crystal	symmetry	case	experimental value	functional	result
sodium indium telluride NaInTe₂	No. 140	-	-	DFT-HSE06	theoretical minimum vertical gap between the valence and conduction bands 1.59 eV; D_calc 5.16 g/cc; ΔE vs. competing phases 20 meV per atom
alpha-alumina	-	-	band gap = 8.8 eV (α, 300 K)	DFT-HSE06	theoretical minimum vertical gap between the valence and conduction bands 8.10 eV
Li₂HgGeSe₄	No. 121	-	Li2HgGeSe4 (orthorhombic, Pmn21): band gap = 2.27 eV	DFT-HSE06	theoretical minimum vertical gap between the valence and conduction bands 1.89 eV
Sr₂(CN₂)F₂	No. 164	-	-	DFT-HSE06	theoretical minimum vertical gap between the valence and conduction bands 5.00 eV
Cu2MgSiSe4	Pmn21	-	-	DFT-HSE06	theoretical minimum vertical gap between the valence and conduction bands 2.10 eV; bandgap calculated with spin–orbit coupling (SOC) 2.07 eV
stannite Cu2HgGeTe4	I-42m	-	-	DFT-HSE06	theoretical minimum vertical gap between the valence and conduction bands 0.42 eV; bandgap calculated with spin–orbit coupling (SOC) 0.13 eV
barium cadmium sulfide Ba₂CdS₃	No. 62	-	-	DFT-HSE06	theoretical minimum vertical gap between the valence and conduction bands 3.16 eV
hexagonal InGaO3	P63/mmc	-	InGaO3 (β-Ga2O3 type, C2/m): band gap = 3.3 eV (approximate)	DFT-HSE06	theoretical minimum vertical gap between the valence and conduction bands 3.51 eV
InAsTe3	P21/m	-	-	r2SCANh	theoretical minimum vertical gap between the valence and conduction bands 0.56 eV; D_calc 6.12 g/cc; ΔE vs. competing phases 51 meV per atom
tsumgallite (gallium oxyhydroxide)	-	-	GaO(OH) (α, orthorhombic, Pnma): optical gap = 5.27 eV (direct allowed, sol-gel film on quartz annealed at 300 C, UV-VIS absorption)	DFT-HSE06	theoretical minimum vertical gap between the valence and conduction bands 5.47 eV
strontium yttrium oxide Sr₃Y₂O₆	No. 139	-	-	DFT-HSE06	theoretical minimum vertical gap between the valence and conduction bands 4.39 eV
Th₃As₂N₂	No. 12	-	-	DFT-HSE06	theoretical minimum vertical gap between the valence and conduction bands 1.35 eV
strontium aluminum arsenide Sr₃AlAs₃	No. 64	-	Sr3AlAs3 (orthorhombic): density = 4.29 g/cm³ (200 K, from X-ray cell)	DFT-HSE06	theoretical minimum vertical gap between the valence and conduction bands 1.60 eV; D_calc 4.24 g/cc; ΔE vs. competing phases -41 meV per atom
CuAlTeSe	No. 9	-	-	DFT-HSE06	theoretical minimum vertical gap between the valence and conduction bands 2.22 eV; bandgap calculated with spin–orbit coupling (SOC) 2.10 eV
Ca₃LaCr₂Ti₂O₁₂	No. 6	-	-	DFT-HSE06	theoretical minimum vertical gap between the valence and conduction bands 0.64 eV
Mo2TeSe3	P3m1	-	Mo2TeSe3 (alloy, P63/mmc): optical gap = 1.42 eV (1 layer, photoluminescence peak)	DFT-HSE06	theoretical minimum vertical gap between the valence and conduction bands 1.35 eV
clinoenstatite (magnesium metasilicate)	No. 14	-	MgSiO3 (enstatite, Pbca): band gap = 8.8 eV (300 K, normal-incidence specular reflectance)	DFT-HSE06	theoretical minimum vertical gap between the valence and conduction bands 6.39 eV
tin tetraborate (SnB₄O₇)	No. 31	-	-	DFT-HSE06	theoretical minimum vertical gap between the valence and conduction bands 5.45 eV
BaSiTeO₆	No. 149	-	-	DFT-HSE06	theoretical minimum vertical gap between the valence and conduction bands 5.50 eV
Cd₅TeSe₄	No. 156	-	CdSe0.8Te0.2 (alloy, P63mc): band gap = 1.56 eV (film, optical absorption)	DFT-HSE06	theoretical minimum vertical gap between the valence and conduction bands 0.84 eV
LiTa3O8	Pma2	no spin	-	r2SCANh	theoretical minimum vertical gap between the valence and conduction bands 4.36 eV; D_calc 7.68 g/cc
scandium(III) telluride (Sc₂Te₃)	No. 70	spin-restricted	-	DFT-r2SCAN	theoretical minimum vertical gap between the valence and conduction bands 0.35 eV
calcium plumbate (Ca₂PbO₄)	No. 55	-	-	DFT-HSE06	theoretical minimum vertical gap between the valence and conduction bands 3.02 eV
strontium copper fluoride SrCuF₄	No. 140	-	-	DFT-HSE06	theoretical minimum vertical gap between the valence and conduction bands 5.63 eV